First-principles data

compound & symmetry & case & lab value & theory & remark & result \\
\hline
BiK$_{3}$O$_{3}$ & P2$_{1}$3, No. 198 & gap: G0W0 & - & the Bethe-Salpeter equation (on r2SCAN's bands) & - & S$_{1}$ exciton binding energy (BSE) 1.372 eV; energy of the first bright exciton relative to the lowest singlet exciton 0.000 meV; energy difference ΔE between the first non-dark singlet state and the lowest singlet state 0.000 meV; total oscillator strength f$_{tot}$ of the first bright exciton 0.23 per nm³; oscillator strength of the first bright exciton along its strongest polarization direction 0.2 per nm³; exciton singlet–triplet splitting 680.3 meV \\
Tm$_{2}$C$_{2}$Te & C2/m, No. 12 & temperature: 300 & - & Boltzmann equation in r2SCAN+rVV10 & - & average phonon broadening relative to mode frequency at room temperature from the BTE with the r2SCAN functional 1.43 %; proportion of κ$_{L}$ due to wave-like phonon tunnelling at room temperature (Boltzmann equation, r2SCAN) 0.85 % \\
Y$_{6}$N$_{5}$ & C2/m, No. 12 & - & - & r²SCAN & - & ρ(300 K) for 8 nm × 8 nm wire (r2SCAN, SOC-corrected where applicable) 58.9 μΩ-cm; τ$_{Drude}$ (300 K, r2SCAN, SOC-corrected where applicable) 19.8 fs; phonon contribution to the resistivity at 77 K from Ziman's formula with the r2SCAN functional and any spin-orbit coupling (SOC) correction 1.71 μΩ-cm; r2SCAN plasma energy including any spin-orbit correction 2.98 eV; phonon-limited TCR at room temperature 0.455 % per K; ρ$_{max}$/ρ$_{min}$ over directions (r2SCAN, SOC-corrected where applicable) 1.36 \\
hafnon (HfSiO$_{4}$) & - & - & - & r2SCAN0, of the electrons alone, at long wavelengths & - & Δn 0.050; refractive index n 1.849 \\
Ru$_{4}$U$_{2}$Y$_{3}$ & I4/mmm, No. 139 & - & - & r²SCAN & - & net magnetic moment μ 0.24 μB/atom \\
ZrO$_{2}$ & Pca2$_{1}$, No. 29 & - & ZrO2 (monoclinic, P21/c): smallest direct gap = 5.3 eV (electron energy loss spectroscopy); ZrO2 (phase not stated): band gap = 5.8 eV & HSE06 & - & computed E$_{g}$^dir 5.64 eV; computed band-gap energy (incl. SOC) 5.49 eV \\
Zn$_{2}$Ba$_{3}$As$_{4}$ & C2/m, No. 12 & - & - & r2SCAN+rVV10, from the Fermi surface & - & directionally averaged Drude plasma energy 0.97 eV \\
Chevrel-phase Mo$_{6}$YS$_{8}$ & R$\bar{3}$, No. 148 & (10$\bar{1}$1) surface & - & r²SCAN & - & WF 4.80 eV \\
FeSi-type RuGe & - & - & band gap = 0.15 eV (B20 cubic, ceramic, electrical resistivity) & HSE06 & - & computed E$_{g}$^dir 0.71 eV; computed band-gap energy (incl. SOC) 0.52 eV \\
TaCu$_{3}$Te$_{3}$S & R3m, No. 160 & - & - & r2SCAN+rVV10 & - & net magnetic moment μ 0.00 μB/atom \\
HgCu$_{2}$SiSe$_{3}$S & Cm, No. 8 & - & - & r2SCAN, of the electrons alone, at long wavelengths & - & Δn 0.228; refractive index n 3.234 \\
ZrSnTe4 & Cmc21 & - & - & derived from AMSET without the carriers' screening of phonons (r2SCAN's bands fitted to HSE06's, with spin-orbit coupling), and from the phonons' Boltzmann equation (r2SCAN+rVV10) & - & ZT_max (p-type, T = 600 K, κ$_{ph}$ scaled from 300 K) 0.334 \\
Y$_{3}$Se$_{2}$ & R$\bar{3}$m, No. 166 & - & - & r2SCAN+rVV10 & - & volume 26.2 Å³ per atom \\
Pr5CuBi3 & P63/mcm & - & - & r2SCAN+rVV10 & 4f moments left out & highest magnetic moment on any atom 0.18 μB; μ$_{0M}$ 0.04 T; absolute value of the spin polarization at E$_{F}$ 10 %; lowest energy among non-FM spin configurations, referenced to FM 10 meV per magnetic atom \\
AgSbS & Pnma, No. 62 & - & - & HSEsol & - & net magnetic moment μ 0.00 μB/atom \\
Ruddlesden–Popper Ti$_{2}$Gd$_{2}$O$_{5}$S$_{2}$ & - & - & - & r²SCAN & - & modulus of rigidity (G) 66 GPa; Young's modulus (Y) 171 GPa \\
CuHf$_{3}$Si$_{3}$ & C2/m, No. 12 & (001) surface & - & r²SCAN & - & γ$_{surf}$ 1.95 J m⁻² \\
KReO4 & I41/a & - & density = 4.68 g/cm³ (tetragonal) & r²SCAN & - & calculated density 4.73 g/cm³; energy above the lowest-energy combination of other phases -211 meV/atom; atomisation energy per atom 5.35 eV/atom \\
Hg4Se3S & P-4m2 & - & - & r2SCAN+rVV10 & - & bandwidth of hyperbolic dispersion 0.00 eV; metric chroma (C*) 4; L* value 64; colour coordinate a* -4; b* component in CIE L*a*b* color space 1; planar-surface α$_{s}$ 70 % \\
VNaK$_{2}$OF$_{5}$ & I4mm, No. 107 & - & - & Boltzmann equation in r2SCAN+U & - & mean fractional linewidth ⟨Γ/ω⟩ at room temperature from the r2SCAN+U phonon Boltzmann equation 19.77 % \\
MgZrO3 & R3c & temperature: 300 & - & PBEsol & - & lattice thermal conductivity along the most conductive direction at room temperature from the Boltzmann transport equation with PBEsol 10.27 W m-1 K-1; average κ$_{L}$ at room temperature without isotope scattering (PBEsol, phonon BTE) 9.83 W m-1 K-1; 4ph share of the total scattering rate of heat-carrying phonons in a PBEsol phonon BTE calculation at room temperature 3.8 %; Λ$_{50}$ (PBEsol phonon BTE, 300 K) 48.0 nm; κ$_{L}$ along a at room temperature (PBEsol, phonon BTE) 9.42 W m-1 K-1; PBEsol phonon thermal conductivity in the b direction at room temperature from Boltzmann transport theory 9.42 W m-1 K-1 \\
MoVFeO$_{7}$ & P$\bar{1}$, No. 2 & - & - & r2SCAN+U+rVV10 & - & K$_{0}$ 49 GPa \\
MgCu$_{2}$SiTe$_{4}$ & I$\bar{4}$2m, No. 121 & - & - & DD-r2SCANH with spin-orbit coupling & - & computed energy band gap 1.41 eV \\
ZnCu$_{2}$GeTeS$_{3}$ & P1, No. 1 & - & - & HSE06 & - & computed energy band gap 1.49 eV \\